First-principles data

B3PW91 run on Y2Se3 (R-3c) finished: calculated band gap = 3.3 eV
r2SCAN meta-GGA run on SnTi3 (Pm-3m, #221), (001) biaxial strain, ε = -0.8% finished: volume = 18 Å³ per atom
DFT (PBEsol) run on PbSnCd2Ge2P2As2 (P1, #1), (100) biaxial strain, ε = -1.6% finished: density of states within about 0.2 eV of the Fermi level = 0.119 states/eV per atom, energy relative to the unstrained cell = 3.416 meV/atom, mean in-plane stress, positive in tension = -1.415 GPa
r2SCAN meta-GGA run on SnHfO4 (I41/amd, #141) finished: volume = 13 Å³ per atom
HSE06 hybrid DFT run on Ga4AlP2Bi2Sb (Cm) finished: formation energy = -0.2 eV per atom
r2SCAN meta-GGA run on Al3GaN4 (R3m, #160), (0001) biaxial strain, ε = +1% finished: strain normal to the (0001) plane = -0.363 %
r2SCAN meta-GGA run on YbNa2Cl4 (I4/mmm, #139) finished: lowest optical phonon at the zone centre (negative if imaginary) = -89.29 cm⁻¹
PET-MAD-S 1.6 (machine-learned potential) run on A15 PtCr3 (Pm-3n, #223), pressure: 4.5 GPa (remark: without LO-TO splitting) finished: highest zone-center phonon frequency = 242 cm⁻¹
DFT (PBEsol) run on NaAlSe2 (R3m) finished: elastic Debye temperature = 304.3 K
DFT (PBEsol) run on NiCu2SiO4 (P2/m, #10), under uniaxial strain of -1.6% in the [001] direction finished: calculated band gap = 0.7 eV
PBE0 run on Hg4ZnCaSe4Te2 (Cm, #8), pressure: 4 GPa finished: calculated band gap = 1.8 eV
HSE06 hybrid DFT run on vacancy-ordered double perovskite rubidium hexachlorostannate (Fm-3m, #225) finished: calculated band gap = 3.9 eV [experiment: optical gap 4.42 eV (powder, diffuse reflectance)]
r2SCAN meta-GGA run on HfRbCsCl4Br2 (I-4m2, #119) (remark: doubtful) finished: mean electron effective mass = 1.79 electron masses
MACE-MPA-0 (machine-learned potential) run on MgGa2HfO6 (R3) finished: volume = 11 Å³ per atom
DFT (PBEsol) run on MgBaC2O6 (R-3, #148), using the SrMgC2O6 cell parameters (remark: without LO-TO splitting) finished: highest zone-center phonon frequency = 1482 cm⁻¹
r2SCAN meta-GGA run on SrGeF (R-3m) finished: formation energy = -2.4 eV per atom
r2SCAN meta-GGA run on AlB2N2P (I-4m2, #119), pressure: 20 GPa finished: volume = 9 Å³ per atom
OFR2 run on Cu3Nb (I4/mmm, #139) finished: density of states within about 0.2 eV of the Fermi level = 0.376 states/eV per atom, mean Fermi velocity = 4.056 10⁵ m/s
r2SCAN meta-GGA run on calcium indate (CaIn2O4) (Fd-3m, #227), (001) biaxial strain, ε = -3.6% finished: volume = 14 Å³ per atom
DFT-LDA run on BiAg2Ni3 (P-6m2, #187) (remark: doubtful: it includes the strain energy of another functional's geometry) finished: formation energy = 0.2 eV per atom
r2SCAN meta-GGA run on CsKHgSe2 (I-4m2) finished: formation energy = -0.9 eV per atom
r2SCAN meta-GGA run on Al3InN3Sb (Pm, #6) finished: volume = 17 Å³ per atom
HISS run on MgCo3Al2 (P4/mmm) finished: calculated band gap = 0.0 eV
HSE06 hybrid DFT run on chalcopyrite CdSnP2 (I-42d), +3% shear strain between [110] and [001] finished: calculated band gap = 1.1 eV [experiment: unstrained CdSnP2 (chalcopyrite, I-42d): band gap 1.17 eV]
r2SCAN meta-GGA run on RuMn2Cr (Fm-3m, #225), using the CrMn2Ni cell parameters finished: calculated band gap = 0.0 eV
PET-MAD-S 1.6 (machine-learned potential) run on V5ZrC6 (P4/mmm, #123) finished: elastic constant C44 = 122.9 GPa, Poisson's ratio (Hill average) = 0.230, longitudinal speed of sound in a polycrystal = 8.545 km/s, transverse speed of sound in a polycrystal = 5.059 km/s, elastic Debye temperature = 779.4 K
DFT (PBEsol) run on IrBaCl6 (R-3m, #166) finished: volume = 25 Å³ per atom
evGW0@PBEsol run on zirconium titanate (ZrTiO4) (C2, #5), (001) biaxial strain, ε = +1.5% finished: calculated smallest direct gap = 5.596 eV [experiment: unstrained ZrTiO4 (alloy, Pbcn): band gap 3.65 eV (diffuse reflectance at room temperature)]
DFT (PBEsol) run on GaZr2Si2 (C2/c, #15) finished: volume = 17 Å³ per atom
MACE-MPA-0 (machine-learned potential) run on ScMgGe2 (P4/mmm, #123) finished: shear modulus (Hill average) = 25.04 GPa, Young's modulus (Hill average) = 67.16 GPa, elastic constant C11 = 84.52 GPa, elastic constant C12 = 66.78 GPa, elastic constant C13 = 49.79 GPa, elastic constant C33 = 139.5 GPa
r2SCAN meta-GGA run on Li2PbGeCl6 (R3) (remark: doubtful) finished: hole mass (harmonic mean over directions) = 5.908 m_e
HSE06 hybrid DFT run on chalcopyrite CuBS2 finished: calculated smallest direct gap = 2.786 eV [experiment: band gap 3.61 eV (powder, UV-Vis diffuse reflectance)]